Measurements on SrTiO3 (Pm-3m) find a shear modulus of 117 GPa (perovskite, isotropic aggregate value), a Young's modulus of 285 GPa, a C11 of 318 GPa (cubic, single crystal, 298 K), a C12 of 102.5 GPa (cubic perovskite, single crystal, 295 K) and a C44 of 123 GPa (cubic, single crystal). Calculations on cubic SrTiO3 (Pm-3m) with PBE yield a GH of 108.7 GPa, an aggregate Young's modulus Y (VRH) of 268.6 GPa, an elastic modulus C11 of 312.5 GPa, an elastic modulus C12 of 97.52 GPa and an elastic modulus C44 of 109.5 GPa.
With PET-OMAD-S+D3(BJ) (machine-learned potential), we obtain for ZnCl2 (zinc chloride) (R-3m, #166) a GH of 13.59 GPa, an aggregate Young's modulus Y (VRH) of 35.19 GPa, an elastic modulus C11 of 84.50 GPa, an elastic modulus C12 of 31.74 GPa, an elastic modulus C13 of 11.15 GPa and an elastic modulus C33 of 27.53 GPa.
With PBE, we obtain for TiSiO4 (titanium orthosilicate) (F-43m, #216) a GH of 25.85 GPa, an aggregate Young's modulus Y (VRH) of 71.97 GPa, an elastic modulus C11 of 133.8 GPa, an elastic modulus C12 of 99.76 GPa and an elastic modulus C44 of 34.24 GPa.
Calculations on CoAuSn8 (C222, #21) with MACE-MPA-0 (machine-learned potential) yield a GH of 17.55 GPa and an aggregate Young's modulus Y (VRH) of 47.66 GPa.
With MACE-MPA-0+D3(BJ) (machine-learned potential), we obtain for KLiTa2O6 (Cmmm) a GH of 102.2 GPa, an aggregate Young's modulus Y (VRH) of 245.3 GPa, a ν_VRH of 0.200, an isotropic aggregate VP of 6.364 km/s, a vt (polycrystal) of 3.897 km/s and a Debye temperature from elastic constants of 553.0 K.
With PBE, we obtain for MgCd3S4 (P3m1) a GH of 17.66 GPa, an aggregate Young's modulus Y (VRH) of 47.79 GPa, an elastic modulus C11 of 79.20 GPa, an elastic modulus C12 of 45.01 GPa and an elastic modulus C13 of 38.03 GPa.
Calculations on ordered RbCl0.6Br0.4 (Immm, #71) with PET-OMat-S (machine-learned potential) yield a GH of 7.09 GPa and an aggregate Young's modulus Y (VRH) of 18.03 GPa.
With PET-OMat-S+D3(BJ) (machine-learned potential), we obtain for BiTaBr8 (P2/m, #10) a GH of 6.73 GPa, an aggregate Young's modulus Y (VRH) of 17.33 GPa and a ν_VRH of 0.288.
With SevenNet-0 (machine-learned potential), we obtain for BaCaFeH6 (F-43m, #216) a GH of 13.68 GPa, an aggregate Young's modulus Y (VRH) of 36.72 GPa, an elastic modulus C11 of 71.24 GPa, an elastic modulus C12 of 22.56 GPa and an elastic modulus C44 of 9.11 GPa.
As measured, FeMnNi (alloy, Fm-3m) has a shear modulus of 76.1 GPa (293 K). With PET-OMat-S (machine-learned potential), we obtain for FeMnNi (I4mm, #107) (remark: not the ground state) a GH of 66.77 GPa, an aggregate Young's modulus Y (VRH) of 164.0 GPa, an elastic modulus C11 of 239.4 GPa, an elastic modulus C12 of -4.98 GPa, an elastic modulus C13 of 65.15 GPa and an elastic modulus C33 of 176.2 GPa.
Experiment gives Ge (Fd-3m) a shear modulus of 55.3 GPa and a Young's modulus of 128 GPa. With Tersoff (force field), we obtain for hexagonal-diamond germanium a GH of 58.08 GPa, an aggregate Young's modulus Y (VRH) of 138.8 GPa, an elastic modulus C11 of 156.7 GPa, an elastic modulus C12 of 39.42 GPa, an elastic modulus C13 of 31.26 GPa and an elastic modulus C33 of 164.9 GPa.
Calculations on Ir4CdAlB4 (C2/m, #12) with PET-MAD-S 1.6 (machine-learned potential) yield a GH of 74.70 GPa and an aggregate Young's modulus Y (VRH) of 198.2 GPa.
With PBEsol, we obtain for Cs2LiInCl6 (P4/mmm, #123) a GH of 13.32 GPa, an aggregate Young's modulus Y (VRH) of 32.88 GPa, an elastic modulus C11 of 56.47 GPa, an elastic modulus C12 of 14.52 GPa and an elastic modulus C13 of 10.19 GPa.
Calculations on CaTi2GeO6 (Fm-3m, #225) with SevenNet-l3i5 (machine-learned potential) yield a GH of 95.61 GPa, an aggregate Young's modulus Y (VRH) of 245.7 GPa, an elastic modulus C11 of 346.2 GPa, an elastic modulus C12 of 112.7 GPa and an elastic modulus C44 of 83.63 GPa.
Calculations on InBi (indium bismuthide) (P63/mmc, #194) with MACE-MPA-0 (machine-learned potential) (remark: doubtful: it relaxed to a cell whose proportions differ from the given one's by over 8%) yield a GH of 5.44 GPa, an aggregate Young's modulus Y (VRH) of 15.59 GPa, a total energy with respect to the P4/nmm structure of 75.35 meV/atom and a ν_VRH of 0.433.
Calculations on Ga2AlAs3 (Cm, #8) with PET-OMat-S (machine-learned potential) yield a GH of 39.33 GPa, an aggregate Young's modulus Y (VRH) of 97.37 GPa, a maximum zone-centre phonon frequency ω_max of the modelled cell of 343.6 cm-1 and a ΔE relative to the Imm2 configuration of -0.279 meV/atom.
With MACE-MPA-0 (machine-learned potential), we obtain for Co2RuCu (P-6m2) a GH of 87.68 GPa, an aggregate Young's modulus Y (VRH) of 227.2 GPa, an elastic modulus C11 of 329.7 GPa, an elastic modulus C12 of 148.9 GPa, an elastic modulus C13 of 97.72 GPa and an elastic modulus C33 of 322.6 GPa.
With SevenNet-0 (machine-learned potential), we obtain for Ti2NbAlC2 (P3m1, #156) a GH of 74.01 GPa, an aggregate Young's modulus Y (VRH) of 193.5 GPa, an elastic modulus C11 of 282.1 GPa, an elastic modulus C12 of 125.4 GPa, an elastic modulus C13 of 111.6 GPa and an elastic modulus C33 of 250.2 GPa.
With LDA, we obtain for In2AsSb (P-4m2) (remark: doubtful) a GH of 23.27 GPa, an aggregate Young's modulus Y (VRH) of 60.77 GPa, an elastic modulus C11 of 87.31 GPa, an elastic modulus C12 of 28.11 GPa, an elastic modulus C13 of 41.24 GPa and an elastic modulus C33 of 74.11 GPa.
With PBE, we obtain for Al2AsBi (P3m1, #156) (remark: doubtful) a GH of 25.13 GPa, an aggregate Young's modulus Y (VRH) of 64.50 GPa, an elastic modulus C11 of 83.70 GPa, an elastic modulus C12 of 39.54 GPa, an elastic modulus C13 of 23.33 GPa and an elastic modulus C33 of 106.6 GPa.
With PBEsol, we obtain for alpha-aluminum fluoride (R-3c, #167) (with the lattice vectors of GaF3) a GH of 59.72 GPa, an aggregate Young's modulus Y (VRH) of 93.37 GPa, an elastic modulus C11 of 84.14 GPa, an elastic modulus C12 of -54.45 GPa and an elastic modulus C13 of 10.57 GPa.
Experiment gives GaN (F-43m) a C11 of 285 GPa (4.7 K, picosecond acoustics). Experiment gives GaN (F-43m) a Young's modulus of 293 GPa (film, Berkovich nanoindentation), a C12 of 149 GPa (film, 515 nm, 295 K, surface Brillouin scattering) and a C44 of 157.7 GPa (film, 515 nm, 295 K, surface Brillouin scattering). Experiment gives GaN (hexagonal, P63mc) a shear modulus of 121 GPa (Voigt average of measured single-crystal stiffnesses). Calculations on zincblende gallium nitride with PBEsol yield a GH of 106.6 GPa, an aggregate Young's modulus Y (VRH) of 269.0 GPa, an elastic modulus C11 of 271.1 GPa, an elastic modulus C12 of 146.9 GPa and an elastic modulus C44 of 153.0 GPa.
With MACE-MPA-0 (machine-learned potential), we obtain for In2Al3PAs4 (Cm, #8) a GH of 29.23 GPa, an aggregate Young's modulus Y (VRH) of 76.96 GPa, a ν_VRH of 0.317, a calculated Vickers hardness (empirical relation) of 4.414 GPa, an isotropic aggregate VP of 5.057 km/s and a vt (polycrystal) of 2.620 km/s.
With PET-OMat-S (machine-learned potential), we obtain for Al2AsSb (P3m1) a GH of 31.60 GPa, an aggregate Young's modulus Y (VRH) of 79.88 GPa, an elastic modulus C11 of 101.2 GPa, an elastic modulus C12 of 37.73 GPa, an elastic modulus C13 of 28.14 GPa and an elastic modulus C33 of 117.0 GPa.